First-principles data

Compound	Symmetry	Method	Result	expt.
H2IRbSe	Pmma	r²SCAN+rVV10	average volume per atom 31.2 Å3/atom	-
FeO4W	Pbcn	r²SCAN+U	average volume per atom 11.4 Å3/atom	FeO4W (P2/c): volume = 11.13 Å³/atom (diffraction)
C3In3Ti4Y2	C2/c	DFT (r2SCAN)	worst-axis ρ_0λ 99.9 ×10⁻¹⁶ Ω m²	-
Si2Sn5Sr4	P2/m	DFT (r2SCAN)	unscreened Drude plasma energy 3.06 eV; lowest bare plasma energy over all polarisations 2.71 eV; lowest-energy plasmon 12.02 eV; plasmonic quality factor −ε_1/ε_2 at 633 nm 0.12; fraction of incident sunlight absorbed by an opaque specimen 47 %; visible light transmittance of a 10 nm film 30 %	-